Calculated properties

Within PET-OMAD-S (machine-learned potential), MoVTaP$_3$ in P$\bar{6}$, #174 is found to have a G$_H$ of 121.4 GPa, a VRH-averaged elastic modulus E of 302.2 GPa, an elastic modulus C$_{11}$ of 282.1 GPa, an elastic modulus C$_{12}$ of 112.3 GPa, an elastic modulus C$_{13}$ of 155.4 GPa and an elastic modulus C$_{33}$ of 417.6 GPa.

L12 scandium trialuminide in Pm$\bar{3}$m, #221 (under biaxial strain of +2.4% in the (111) plane) was studied in PBEsol, where its DOS near E$_F$ (about ±0.2 eV) equals 0.350 states/eV per atom, its average v$_F$ equals 6.658 10⁵ m/s, its free-carrier plasma energy averaged over all directions equals 5.657 eV, its intraband plasma frequency ω$_p$ (E ∥ ab) equals 5.648 eV, its free-carrier plasma energy in the c direction equals 5.675 eV and its orientation-averaged ρλ product equals 12.94 10⁻¹⁶ Ω m².

In the lab, unstrained BN (cubic, F-43m) shows a shear modulus of 409 GPa, a Young's modulus of 900 GPa and a Poisson's ratio of 0.12. BN in F-43m (-1% uniaxial strain along [110]) was studied in PBEsol, where its G$_H$ equals 393.6 GPa, its VRH-averaged elastic modulus E equals 887.3 GPa, its energy relative to the unstrained structure equals 1.724 meV atom⁻¹, its uniaxial stress (tension positive) equals -9.300 GPa and its Poisson's ratio from the Hill-averaged bulk and shear moduli equals 0.127.

Within HSE06@PBE, Mg3Sb2 in P-3m1 (at 3 GPa) is found to have a calculated lowest direct bandgap of 1.786 eV.

Within PBE, hcp elemental cadmium (+1.5% [0001]/[11$\bar{2}$0] shear strain) is found to have a DOS near E$_F$ (about ±0.2 eV) of 0.299 states/eV per atom, an average v$_F$ of 11.93 10⁵ m/s, an energy relative to the unstrained structure of 0.017 meV atom⁻¹ and a τ of -0.018 GPa.

Within PET-OMAD-S (machine-learned potential), indium monoiodide in Cmcm, #63 is found to have a bulk modulus B of 19 GPa.

Within PBEsol0, TiSiC$_2$ in P3m1, #156 (under uniaxial strain of +2% in the [1$\bar{1}$00] direction) is found to have a calculated energy band gap of 2.31 eV.

Experiment gives La (Fm-3m) a bulk modulus of 24.8 GPa (fcc). Within PBE, fcc lanthanum metal is found to have a bulk modulus B of 25 GPa.

Measurements on In0.5Ga0.5N (alloy, wurtzite, P63mc) find a band gap of 1.75 eV (film, 295 K, optical absorption). GaInN$_2$ in R$\bar{3}$m, #166 was studied in HSE06@PBE, where its calculated lowest direct bandgap equals 1.654 eV.

α-germanium(II) telluride (at 4.5 GPa) was studied in B3LYP (remark: doubtful: the step to a band edge, which was taken from another method's bands, may not hold here), where its calculated lowest direct bandgap equals 0.771 eV.

ScLa$_3$N in Pm$\bar{3}$m, #221 was studied in PET-MAD-S 1.6 (machine-learned potential), where its average volume per atom equals 27.1 Å^3/atom.

Mg$_2$HfB$_6$ in R$\bar{3}$m, #166 was studied in PET-OMAD-S (machine-learned potential), where its G$_H$ equals 156.0 GPa, its VRH-averaged elastic modulus E equals 364.7 GPa, its highest phonon frequency at q = 0 for the cell used in the calculation equals 784.2 cm⁻¹, its E$_{mix}$ (ref. MgB$_2$ and HfB$_2$, both P6/mmm) equals 44.52 meV atom⁻¹, its Poisson's ratio from the Hill-averaged bulk and shear moduli equals 0.169 and its aggregate compressional wave velocity V$_P$ equals 8.350 km/s.